Computed values

Formula, Symmetry, System, Functional, Remark, Result, expt.
Zr3Ge3N8, R3, -, PET-OMat-S (machine-learned potential), -, volume 13.3 Å3/atom, -
brannerite-type ZnV2O6, C2/m, -1.2% uniaxial strain along [010], r²SCAN, -, unit-cell edge length a 9.307 angstrom; unit cell dimension b 3.455 angstrom; lattice parameter c 6.631 angstrom; density 4.420 g cm⁻³; average nearest-neighbor distance ⟨dNN⟩ 1.745 angstrom; shortest center-to-vertex distance in the V coordination polyhedron 1.674 angstrom, "ZnV2O6 (C2/m): a = 9.245, b = 3.528, c = 6.573 Å (powder XRD, on the paper's own axes); unstrained ZnV2O6 (C2): density 4350 kg/m³"
CoMn3Te4, C2/m, -, MACE-MPA-0 (machine-learned potential), -, lowest zone-center optical phonon frequency (negative if imaginary) 47.00 cm⁻¹, -
chalcopyrite CuGaTe2, I-42d, -, PBEsol, -, bulk modulus 57 GPa, bulk modulus 44 GPa (chalcopyrite)
D019 AlTi3, -, -, SevenNet-l3i5 (machine-learned potential), without LO-TO splitting, highest-frequency Γ mode without LO–TO splitting 304 cm⁻¹, -
ZrCuLa2S6, "Fm-3m, no. 225", -, PBE, doubtful: it includes the strain energy of another functional's geometry, heat of formation -1.27 eV atom⁻¹, -
Zn8FeMgO10, "P1, no. 1", -, PBE+U, -, heat of formation -1.87 eV atom⁻¹, -
GeSi9, "I-4m2, no. 119", -0.8% [100] uniaxial strain, GFN1-xTB (tight binding), doubtful, effective mass of electrons 0.35 mₑ, -
AuB3O6, C2, on the lattice of LaB3O6, PBE, -, lowest zone-center optical phonon frequency (negative if imaginary) 80.91 cm⁻¹, -
AlSc3N4, "Cmmm, no. 65", -, SevenNet-l3i5 (machine-learned potential), -, heat of formation -1.68 eV atom⁻¹, -
AlGa3N2AsP, "Cm, no. 8", -, vdW-DF-cx, doubtful, density of electronic states g(E) within roughly 0.2 eV on either side of the Fermi level 0.083 states/eV per atom, -
In2GaP3, P3m1, -, r²SCAN, -, single-crystal elastic constant C33 148.4 GPa; single-crystal elastic constant C44 34.81 GPa; Poisson's ratio from the Hill-averaged bulk and shear moduli 0.271; estimated Vickers hardness (empirical correlation) 5.953 GPa; polycrystalline longitudinal sound velocity 5.255 km/s; transverse acoustic velocity vT in polycrystalline form 2.945 km/s, -
W2Se3Te, "Imm2, no. 44", "biaxially strained by -1.5% in the (010) plane, cell otherwise fixed", PBE+D3(BJ), doubtful, directional harmonic mean hole mass ⟨1/mh*⟩⁻¹ 0.730 mₑ, -
orthorhombic Mo2C, -, -3% [100] uniaxial strain, PBE, -, density of electronic states g(E) within roughly 0.4 eV on either side of the Fermi level 0.556 states/eV per atom; E_strain 11.45 meV atom⁻¹; longitudinal stress in uniaxial tension (+) or compression (−) -9.823 GPa, -
HgAg6Cl8, Fm-3m, -, GFN1-xTB (tight binding), -, calculated lowest direct bandgap 1.889 eV, -
Li2O, "Pn-3m, no. 224", -, LDA+U, without LO-TO splitting, highest-frequency Γ mode without LO–TO splitting 782 cm⁻¹, "Li2O (antifluorite, Fm-3m): highest zone-centre phonon 520 cm⁻¹ (powder, Raman spectroscopy)"
Ru2LaBaO6, "Fm-3m, no. 225", -, PBEsol, doubtful: it includes the strain energy of another functional's geometry, heat of formation -1.94 eV atom⁻¹, -
Ge7Si5, "P3m1, no. 156", -, r²SCAN, -, volume 21.6 Å3/atom, -
In3Ga2P3As2, Imm2, "+1.5% biaxial strain in the (010) plane, other dimensions held", LDA, doubtful: the gap is so narrow that the bands may be crossed or inverted, calculated lowest direct bandgap 0.120 eV, -
BiAlO3, R3m, -, GLLB-SC, -, calculated lowest direct bandgap 5.086 eV, -
AlFe6Zr4Sb, "P-3m1, no. 164", "collinear AFM, moments changing sign from one (0001) plane to the next", LDA, -, density of electronic states g(E) within roughly 0.4 eV on either side of the Fermi level 0.904 states/eV per atom; maximum local spin moment 1.340 Bohr magnetons; energy relative to the ferromagnetically initialized state 8.50 meV per Fe atom, -
Mo2SSe3, -, "isolated sheet, uniaxial ε = +1% along the shortest lattice translation", GFN1-xTB (tight binding), -, lowest zone-center optical phonon frequency (negative if imaginary) 90.64 cm⁻¹, -
YGa3, Pm-3m, on the lattice of ScGa3, r²SCAN, -, density of electronic states g(E) within roughly 0.2 eV on either side of the Fermi level 0.380 states/eV per atom, -
Ba3LaSi8, Cmmm, -, SevenNet-l3i5 (machine-learned potential), -, volume 24.4 Å3/atom, -